{"formula": "Hf2ZrRh", "sg": "P4/mmm", "xc": "r²SCAN", "D(E) averaged from about 0.2 eV below to about 0.2 eV above E_F [states/eV per atom]": 0.913, "polarization-averaged intraband plasma energy [eV]": 4.276, "ab-plane unscreened plasma frequency [eV]": 4.363, "Drude plasma frequency for light polarized along c [eV]": 4.096, "directionally averaged resistivity–mean free path product [10⁻¹⁶ Ω m²]": 11.53, "ab-plane ρ × λ [10⁻¹⁶ Ω m²]": 11.48}
{"formula": "MgBe3S2Te2", "sg": "Amm2", "xc": "PBEsol", "transverse sound velocity v_t of the polycrystalline aggregate [km s⁻¹]": 2.851, "θ_D^el [K]": 348.6}
{"formula": "Cs2Na2PoTe", "sg": "Imma", "xc": "B1WC", "theoretical band gap [eV]": 2.48}
{"formula": "FeRhSi2", "sg": "P4/mmm", "case": "on the lattice of FeCoSi2", "xc": "HSE06", "theoretical band gap [eV]": 0.00}
{"formula": "La2PtPdP2", "sg": "P-6m2", "case": "+2% (0001) biaxial strain, out-of-plane dimension fixed", "xc": "LDA", "D(E) averaged from about 0.2 eV below to about 0.2 eV above E_F [states/eV per atom]": 0.314, "strain energy per atom [meV/atom]": 15.57, "mean in-plane stress (negative in compression) [GPa]": 6.169}
{"formula": "ZrTiAs2", "sg": "R-3m", "xc": "r2SCAN+SOC", "D(E) averaged from about 0.2 eV below to about 0.2 eV above E_F [states/eV per atom]": 0.624, "mean magnitude of the group velocity on the Fermi surface [10⁵ m/s]": 4.323}
{"formula": "Ba5In", "sg": "P4/mmm", "xc": "r²SCAN", "D(E) averaged from about 0.2 eV below to about 0.2 eV above E_F [states/eV per atom]": 1.426}
{"formula": "B2 RuAl", "sg": "Pm-3m", "xc": "r²SCAN", "lattice constant a [Å]": 2.982, "crystal density [g/cm³]": 8.015, "mean NN distance [Å]": 2.583, "average nearest-neighbor distance around Ru (CN = 8) [Å]": 2.583, "experiment": "a = 2.992 Å (diffraction), density 7.87 g/cm³ (CsCl type (B2), theoretical density)"}
{"formula": "Ta3Ti2", "sg": "I4/mmm", "xc": "mBEEF", "formation energy per atom [eV/atom]": 0.11}
{"formula": "TiTaNb6", "sg": "Amm2", "xc": "HSE06", "remark": "without LO-TO splitting", "highest phonon wavenumber at q = 0 (without LO–TO splitting) [cm-1]": 225}
{"formula": "Ga3AlP2Sb2", "sg": "P3m1", "case": "+2% [11-20] uniaxial strain, lateral dimensions fixed", "xc": "r²SCAN", "mean NN distance [Å]": 2.457, "smallest first-neighbour distance of antimony [Å]": 2.585, "maximum distance from Sb to its first-shell neighbors [Å]": 2.662}
{"formula": "TaCu5", "sg": "P-62m", "xc": "PET-MAD-S 1.6 (machine-learned potential)", "shear modulus (VRH average) [GPa]": 64.88, "isotropic Young's modulus in the Voigt–Reuss–Hill (VRH) scheme [GPa]": 171.0, "C11 [GPa]": 282.2, "C12 [GPa]": 142.6, "C13 [GPa]": 76.40, "C33 [GPa]": 263.5}
{"formula": "zinc-blende aluminum monophosphide", "case": "biaxially strained by +3% in the (111) plane", "xc": "PBEsol", "strain energy per atom [meV/atom]": 20.47, "mean in-plane stress (negative in compression) [GPa]": 5.139}
{"formula": "Mg3Zn2Ag3", "sg": "P-62m", "xc": "OFR2", "theoretical band gap [eV]": 0.00}
{"formula": "CaZn2", "sg": "Fd-3m", "xc": "AM05", "D(E) averaged from about 0.2 eV below to about 0.2 eV above E_F [states/eV per atom]": 0.504}
{"formula": "In6P4SbAs", "sg": "Cm", "case": "+3% (010) biaxial strain, out-of-plane dimension fixed", "xc": "SevenNet-0 (machine-learned potential)", "frequency of the lowest Γ-point optical mode (negative values denote imaginary frequencies) [cm-1]": 40.38}
{"formula": "Sn3N4 (tritin tetranitride)", "sg": "R-3m", "xc": "SCAN0", "theoretical band gap [eV]": 1.72, "experiment": "Sn3N4 (γ, spinel, Fd-3m): band gap 1.6 eV (direct, approximate)"}
{"formula": "Al3GaSnAs2Se", "sg": "Cm", "xc": "PBEsol", "cell volume per atom [Å3/atom]": 24.7}
{"formula": "BaMgAg2Si", "sg": "I-4m2", "xc": "SCAN", "D(E) averaged from about 0.2 eV below to about 0.2 eV above E_F [states/eV per atom]": 0.383}
{"formula": "SrHg3F8", "sg": "Pm-3m", "xc": "r²SCAN", "cell volume per atom [Å3/atom]": 14.8}
{"formula": "MgLu2Ag", "sg": "Fm-3m", "xc": "r2SCAN+SOC", "cell volume per atom [Å3/atom]": 23.6}
{"formula": "CuPb2P3", "sg": "Imm2", "xc": "r²SCAN", "θ_D^el [K]": 241.3}
{"formula": "HfTiN2O", "sg": "I4mm", "xc": "r2SCAN0+SOC", "theoretical smallest valence-to-conduction band gap at the same k-point [eV]": 3.466}
{"formula": "In4NAs2Bi", "sg": "I-4", "xc": "r²SCAN", "crystal density [g/cm³]": 6.489, "mean NN distance [Å]": 2.412, "lattice constant a [Å]": 5.998, "unit-cell parameter c [Å]": 11.84, "mean first-shell distance at the In site [Å]": 2.219}
{"formula": "AgHgPS4", "sg": "Pc", "xc": "PET-OMAD-S+D3(BJ) (machine-learned potential)", "formation energy per atom [eV/atom]": -0.31}
{"formula": "TiZr3Cu2", "sg": "P4mm", "xc": "r²SCAN", "D(E) averaged from about 0.4 eV below to about 0.4 eV above E_F [states/eV per atom]": 0.715, "highest Γ-point phonon frequency of the simulation cell [cm-1]": 257.4}
{"formula": "Y4AsS3", "sg": "I4/mmm", "xc": "HSE06", "D(E) averaged from about 0.2 eV below to about 0.2 eV above E_F [states/eV per atom]": 0.337}
{"formula": "InAlAsSb", "sg": "Pmm2", "xc": "PBEsol on HSE06 bands + spin-orbit coupling", "spherically averaged electron mobility μ_n (300 K) [cm2/V·s]": 3717, "directionally averaged hole mobility at 300 K [cm2/V·s]": 661.1}
{"formula": "InGaAl2N4", "sg": "C2/m", "case": "under an applied pressure of 4 GPa", "xc": "HSE06", "frequency of the lowest Γ-point optical mode (negative values denote imaginary frequencies) [cm-1]": 155.2}
{"formula": "Hf3TiN4", "sg": "Pmm2", "xc": "WC", "theoretical band gap [eV]": 0.00}
{"formula": "MoW3S12", "sg": "P4", "xc": "rVV10", "cell volume per atom [Å3/atom]": 24.8}
{"formula": "Mo2N (dimolybdenum nitride)", "sg": "P-31m", "xc": "r²SCAN", "remark": "without LO-TO splitting", "highest phonon wavenumber at q = 0 (without LO–TO splitting) [cm-1]": 608}